When Ca2BiTaO6 [R-3] is calculated with DFT-PBEsol, the me* is 0.82 m₀.

We ran GFN1-xTB (tight binding) on Si5Sn [P3m1] and found that its elastic stiffness coefficient c44 is 30.53 GPa, its Poisson's ratio (Hill) is 0.296, its hardness (Vickers, empirical estimate) is 5.393 GPa, its longitudinal sound velocity vl (polycrystalline) is 6.345 km/s, its polycrystalline shear wave velocity is 3.414 km/s and its θD from elastic constants is 396.7 K.

We ran DFT-PBEsol on BaRhIrAl2 [I-4m2] and found that its electron-phonon resistivity at 300 K is 23 μΩ-cm.

When BaHfAs2O8 [P-3] is calculated with DFT-PBEsol, the computed VBM–CBM gap is 3.9 eV.

We ran DFT (LDA) on V2CGe [R-3m] and found that its formation energy is -0.5 eV per atom.

We ran r2SCAN+D3(BJ)-ATM on BaCaBiSbO6 [R3] and found that its ε(0) is 23.

We ran optB88-vdW on TiNbVW [F-43m] and found that its volume is 16 A^3/atom.

When Pt3S4O2 [R3] is calculated with rVV10, the incompressibility is 60 GPa.

When Mg5CdO6 [P-6m2] (using the Mg5ZnO6 cell parameters) is calculated with DFT-HSE06, the mean NN distance is 2.009 Å and the average of the 5 shortest interatomic distances from the Cd site is 2.126 Å.

We ran DFT-PBEsol on SiTe2 [I-42d] and found that its incompressibility is 17 GPa.

When Hf2O [Pnnm] is calculated with DFT-PBEsol, the volume is 15 A^3/atom.

When ordered Zr2In0.5Ga0.5 [C2/m] is calculated with vdW-DF3-opt1, the volume is 21 A^3/atom.

We ran DFT-PBEsol on CaO2 [Pna21] (biaxially strained by -3% in the (001) plane, cell otherwise fixed) and found that its lowest zone-center optical phonon frequency (negative if imaginary) is 132.1 1/cm, its mean electronic dielectric constant ε∞ is 3.600 and its polarization-averaged long-wavelength refractive index is 1.897. As measured, unstrained CaO2 (tetragonal, I4/mmm) has a refractive index of 1.895 (at 589 nm).

We ran DFT (LDA) on GaCl2Br [C2/m] (pressure: 6 GPa) (remark: without LO-TO splitting) and found that its highest optical phonon frequency at Γ is 461 1/cm.

When MgLaGa2 [P4/mmm] is calculated with optB88-vdW, the DOS near EF (about ±0.2 eV) is 0.505 states/eV per atom.

We ran DFT-PBEsol on B2PAs [P-4m2] (remark: without LO-TO splitting) and found that its highest optical phonon frequency at Γ is 756 1/cm.

We ran WC on Pt3Ag [P-6m2] and found that its DOS near EF (about ±0.2 eV) is 1.158 states/eV per atom and its Fermi-surface average of vF is 4.056 10⁵ m/s.

When ScHf2N2 [Immm] is calculated with DFT-r2SCAN, the electron-phonon interaction constant lambda is 0.598 and the electron MFP at 300 K is 4.555 nm.

We ran PET-OMAD-S (machine-learned potential) on SiO2 [C2221] (pressure: 6 GPa) (remark: without LO-TO splitting) and found that its highest optical phonon frequency at Γ is 1256 1/cm. When SiO2 (rutile (stishovite), P42/mnm) at ambient pressure is measured, the highest zone-centre phonon is 967 cm⁻¹ (Raman scattering).

When SrScZn2Ga2 [P-3m1] (using the SrYZn2Ga2 cell parameters) is calculated with r2SCAN+rVV10, the DOS near EF (about ±0.2 eV) is 0.389 states/eV per atom.

We ran DFT (LDA) on NbRh2 [P63/mmc] and found that its formation energy is -0.4 eV per atom.

When Sr2SiAl7 [P-4m2] is calculated with SevenNet-0 (machine-learned potential), the formation energy is -0.2 eV per atom.

We ran DFT-PBEsol on Sr2Rh2GeSi [P4mm] and found that its volume is 24 A^3/atom.

We ran DFT-HSE06 on Al4GeHfO10 [Amm2] and found that its unit cell dimension a is 9.865 Å, its lattice parameter b is 3.587 Å, its lattice parameter c is 9.428 Å, its density is 5.166 g/cm³, its mean NN distance is 1.849 Å and its shortest Al–neighbor distance in the first coordination shell is 1.793 Å.

We ran PET-OMAD-S (machine-learned potential) on rocksalt SrS (ε = +1.6% along [111], all other strain components zero) and found that its energy relative to the unstrained structure is 1.705 meV per atom and its uniaxial normal stress (compression negative) is 1.298 GPa.

When TiF [R-3m] ((0001)-plane biaxial strain: +1%) is calculated with HSE06+D3(BJ), the volume is 13 A^3/atom.

When post-perovskite MgSiO3 ([010] axis strained uniaxially by -1%) is calculated with PET-OMat-S+D3(BJ) (machine-learned potential), the energy relative to the unstrained structure is 0.967 meV per atom and the uniaxial normal stress (compression negative) is -3.814 GPa.

When ordered PdAl0.75In1.25 [P-43m] is calculated with DFT-HSE06, the computed VBM–CBM gap is 0.0 eV.

When VSe [P63/mmc] ([0001] axis strained uniaxially by +1%) is calculated with SCAN (remark: not the ground state), the net magnetization is 1.5 μB/atom.

When SbGaF6 [R-3] is calculated with WC, the computed VBM–CBM gap is 3.9 eV.

When Al3PAs2 [P63mc] ([1-100] axis strained uniaxially by -2%) is calculated with DFT-r2SCAN, the unit cell dimension a is 3.904 Å, the lattice parameter c is 19.58 Å, the density is 3.320 g/cm³, the mean NN distance is 2.400 Å, the shortest As–neighbor distance in the first coordination shell is 2.420 Å and the longest As–neighbour distance in the first coordination sphere is 2.462 Å.

When Hf3S3Se2Te [Cm] is calculated with optB88-vdW (remark: doubtful: the gap is so narrow that the bands may be crossed or inverted), the computed VBM–CBM gap is 0.1 eV.